Calculated properties

* InAl3O6 (Cm), -1.6% biaxial strain in the (001) plane: PBEsol volume 9.8 Å³/atom
* GaAl3N4 (C2/m): MACE-MPA-0 (machine-learned potential) volume 10.3 Å³/atom
* Rh (Fm-3m), at 5 GPa: GFN1-xTB (tight binding) volume 13.9 Å³/atom [observed: Rh (Fm-3m) at ambient pressure: volume = 13.75 Å³/atom (diffraction)]
* tetragonal Al2InNP2 (I-4m2): PBE volume 18.2 Å³/atom
* cubic beryllia (BeO) (F-43m), biaxially strained by +0.8% in the (111) plane: WC volume 7.0 Å³/atom [observed: unstrained BeO (P63mc): volume = 6.90 Å³/atom (diffraction)]
* hexagonal HgKSb (P63/mmc): revPBE volume 38.2 Å³/atom
* trigonal NbMo2CN2 (P3m1): PBE volume 10.6 Å³/atom
* orthorhombic ScCuSiO4 (I212121), at a pressure of 3 GPa: PBEsol (remark: doubtful: it relaxed to a cell whose proportions differ from the given one's by over 8%) volume 11.0 Å³/atom
* tetragonal CuMgNCl (I-4m2): PET-MAD-S 1.6 (machine-learned potential) volume 13.4 Å³/atom
* monoclinic chromium(II,III) fluoride (Cr2F5) (C2/c): PBE volume 13.4 Å³/atom [observed: volume = 12.85 Å³/atom (diffraction)]
* rhombohedral ordered Mg0.5Cd0.5SnO3 (R3), uniaxially strained by +1.5% along [0001]: PBEsol volume 12.2 Å³/atom
* tetragonal ordered Zr0.5Ti0.5Se2 (I-4m2): PET-MAD-S 1.6 (machine-learned potential) volume 24.3 Å³/atom [observed: Zr0.5Ti0.5Se2 (P2/m): volume = 23.13 Å³/atom (diffraction)]
* rhombohedral In3Pt2Li (R3m): WC volume 21.1 Å³/atom
* trigonal In4Ag3Au (P3m1), uniaxially strained by +2.4% along [0001]: CHGNet 0.3.0 (machine-learned potential) volume 22.4 Å³/atom
* magnesia (MgO): PBEsol volume 9.4 Å³/atom [observed: volume = 9.35 Å³/atom (300 K, diffraction)]
* rhombohedral GaInS3 (R3c): PBE volume 20.8 Å³/atom